bcc Fe, +2% biaxial strain parallel to (001) / PBE / density of states within about 0.2 eV of the Fermi energy 1.003 states/eV per atom / average vF 3.681 10⁵ m/s / spin polarisation in the vicinity of the Fermi level 35.51 % / largest atomic spin magnetic moment 2.323 μB / strain energy 7.462 meV atom⁻¹ / mean in-plane stress (negative in compression) 4.813 GPa [lab value: unstrained Fe (Im-3m): ordered moment = 2.2 μB (for Fe, by neutron scattering)]
Al₃Pt₂ in P-3m1, at a pressure of 16 GPa / PBE / density of states within about 0.2 eV of the Fermi energy 0.165 states/eV per atom / intraband plasma frequency ωp (isotropic average) 5.609 eV / ħω_p,ab 6.122 eV / ħω_p,c 4.406 eV / ρ0λ averaged over transport directions 16.37 10⁻¹⁶ Ω m² / (ρλ)_ab 13.72 10⁻¹⁶ Ω m²
InLi₂Tm in Fm-3m, with the lattice vectors of TmAu₂In / PW91 / density of states within about 0.2 eV of the Fermi energy 2.324 states/eV per atom / average vF 0.980 10⁵ m/s / spin polarisation in the vicinity of the Fermi level -83.09 % / largest atomic spin magnetic moment 1.362 μB
LiVO2 in R3m / PBE (remark: doubtful) / density of states within about 0.2 eV of the Fermi energy 0.544 states/eV per atom / average vF 2.684 10⁵ m/s
CaHfPt2 in Amm2 / LDA / density of states within about 0.2 eV of the Fermi energy 0.506 states/eV per atom / average vF 4.602 10⁵ m/s
CdSeSnTe in R3m / WC / density of states within about 0.2 eV of the Fermi energy 0.159 states/eV per atom / average vF 4.882 10⁵ m/s
MoN₂W in P-3m1, -2% biaxial strain parallel to (11-20) / PBEsol / density of states within about 0.2 eV of the Fermi energy 0.417 states/eV per atom / average vF 7.553 10⁵ m/s / strain energy 20.86 meV atom⁻¹ / mean in-plane stress (negative in compression) -16.57 GPa
Ag₂PbS₄Sn in C2/m / PBE / density of states within about 0.2 eV of the Fermi energy 0.231 states/eV per atom
C₃GeSi₄ in P-43m / PBE (remark: doubtful) / density of states within about 0.2 eV of the Fermi energy 0.112 states/eV per atom
Hf3Co3GeSi2 in P-6 / LDA / density of states within about 0.2 eV of the Fermi energy 0.657 states/eV per atom
B₄C₄CaTi in P4/m, biaxially strained by -3% in the (001) plane, cell otherwise fixed / PBEsol / density of states within about 0.2 eV of the Fermi energy 0.134 states/eV per atom / strain energy 45.20 meV atom⁻¹ / mean in-plane stress (negative in compression) -27.82 GPa
Ge-IV / PBEsol / density of states within about 0.2 eV of the Fermi energy 0.204 states/eV per atom